First-principles data

r2SCAN meta-GGA gives Nd3TaO7 in Cmcm, no. 63 an ion-clamped dielectric constant (r²SCAN) of 4.46. r2SCAN meta-GGA gives the TaGe(110) surface in P213, no. 198 a WF of 4.70 eV. the study of doping limits (r²SCAN+rVV10, against HSE06's band edges) predicts that MgZn2Se3 in Cc, no. 9 has an n-type doping limit (E_CBM − EF) of 0.00 eV and a p-type doping limit relative to the valence band maximum of -0.18 eV. r2SCAN meta-GGA predicts that W2AlSi3 in P4mm, no. 99 has an atomic volume of 13.8 A^3/atom. HSEsol predicts that ScCd8Al7Sb8Te8 in P1, no. 1 has a magnetic moment per atom of 0.00 μB/atom. r2SCAN meta-GGA gives Ho6P5 in C2/m, no. 12 a calculated density of 7.25 g/cm³, an energy relative to competing phases of 0 meV per atom and a DOS at EF of 0.22 per eV per atom. r2SCAN meta-GGA predicts that the (31-1) surface of Zr2Ti2C3 in C2/m has a WF of 3.56 eV. the study of a defect (r²SCAN, against HSE06's band edges, with one trapped carrier's self-interaction removed) predicts that Y-site Sr (Sr_Y) in CaY2O4 in Fd-3m, no. 227 has an E_f(defect) at EF = (EV + EC)/2 for the most favorable chemical potentials of 0.15 eV. r2SCAN meta-GGA predicts that Li10Zn4O9 in P42/nmc has a depth of the hole polaron level of 1.19 eV and an energy gain upon hole self-trapping of 0.313 eV. r2SCAN meta-GGA gives BeHgGe2P4 in I-4, no. 82 a magnetic moment per atom of 0.00 μB/atom. r2SCAN meta-GGA gives Mn3Si in I4/mmm, no. 139 an atomic volume of 12.0 A^3/atom. In experiments on Mn3Si (Fm-3m), the volume is 11.71 Å³/atom (diffraction). the RPA on the spins' coupling (on r²SCAN+U's orbitals) gives CaFe3Ti4O12 in Im-3, no. 204 (remark: too small to rank the orders) a FM stabilisation energy in the random-phase approximation (RPA) of -1 meV per magnetic atom. HSE06, on the structure from r²SCAN, of the electrons alone, at long wavelengths predicts that IrSi7O16 in C2, no. 5 has a refractive index (RI) of 1.552 and a birefringence magnitude of 0.112. r2SCAN meta-GGA predicts that HfTi2O6 in C2/m, no. 12 has a modulus of rigidity of 78 GPa and a Young's modulus E of 203 GPa. r2SCAN meta-GGA gives Ce3FeC3 in P63/m, no. 176 a bulk modulus K of 94 GPa. r2SCAN meta-GGA gives a neutral Ge vacancy (V_Ge) in GeO in P212121, no. 19 a vacancy-induced change in total magnetic moment of 0.21 Bohr magnetons. r2SCAN meta-GGA gives Sr5Cr5O14 in R-3m, no. 166 a modulus of rigidity of 70 GPa and a Young's modulus E of 179 GPa. r2SCAN meta-GGA predicts that MnFeCo2 in P4/mmm has a DOS at EF of 0.321 per eV per atom. r²SCAN+rVV10 gives K2LiAlP2 in Ibam, no. 72 an E_f of -0.80 eV/atom. r2SCAN meta-GGA gives the U2NiC3(101) surface in Pnma, no. 62 a WF of 3.02 eV. HSE06 hybrid DFT gives orthorhombic CaCl2 in Pnnm a calculated smallest valence-to-conduction band separation at the same k-point of 7.03 eV. Experimentally, CaCl2 (Pnnm) has a band gap of 10.5 eV (single crystal, XPS and quantum yield). the study of a defect (r²SCAN, against HSE06's band edges, with one trapped carrier's self-interaction removed) gives P-site Zr (Zr_P) in Mg2PN3 in Cmc21, no. 36 an E_f(defect) at EF = (EV + EC)/2 for the most favorable chemical potentials of 2.05 eV. r2SCAN meta-GGA gives NaNbN2 in R-3m, no. 166 a bulk modulus K of 143 GPa. r²SCAN+rVV10 gives MgTe in Fm-3m an atomic volume of 26.0 A^3/atom. In experiments on MgTe (P63mc), the volume is 32.42 Å³/atom (diffraction). r2SCAN meta-GGA predicts that Gd3InMo6O24 in P1, no. 1 (remark: the magnetic order is undecided) has a largest site-resolved magnetic moment of 6.88 Bohr magnetons, a Js of 0.53 T and a lowest energy among non-FM spin configurations, referenced to FM of 0.0 meV per magnetic atom. r2SCAN meta-GGA gives Ti2CdC in P63/mmc, no. 194 a magnetic moment per atom of 0.00 μB/atom. G0W0 with spin-orbit coupling predicts that Sr2SeS in R-3m has a calculated energy band gap of 4.00 eV. r2SCAN meta-GGA gives Mg4Sb2O9 in P-3c1 a modulus of rigidity of 91 GPa and a Young's modulus E of 230 GPa. r2SCAN meta-GGA gives a neutral O vacancy (V_O) in La2AlCrO6 in P21/c, no. 14 (oxygen-rich environment) a ΔEf of 5.50 eV. HSE06 with spin-orbit coupling where it matters, averaged at 300 K, over all directions predicts that SrTiN2 in P4/nmm, no. 129 has a direction-averaged hole mass from HSE06 of 0.63 mₑ. r2SCAN meta-GGA predicts that the Rb3V5O14(0001) surface in P31m, no. 157 (remark: may be polar) has a surface energy per unit area of 0.63 J/m^2. r2SCAN meta-GGA predicts that CdZn(CO3)2 in R-3, no. 148 has a calculated density of 4.77 g/cm³, an energy relative to competing phases of -1 meV per atom and a cohesive energy (E_coh) of 5.02 eV/atom.